Calculated properties

Within PBE, caesium silver bismuth chloride double perovskite is found to have a volume per atom of 32.7 Å³/atom. When it is measured, the volume is 31.43 Å³/atom (293 K, diffraction).
Within LDA, TiCrC2 in P4/mmm (remark: not the ground state) is found to have a N(E) within ~0.2 eV of E_F of 0.618 states/eV per atom, an average Fermi velocity of 3.644 10⁵ m/s and a maximum local spin moment of 0.000 μB.